We ran r2SCAN, at 300 K with vibrations on CaO and found that its volume is 14.0 Å³ per atom. Measurements on CaO (Fm-3m) find a volume of 13.92 Å³/atom (300 K, diffraction).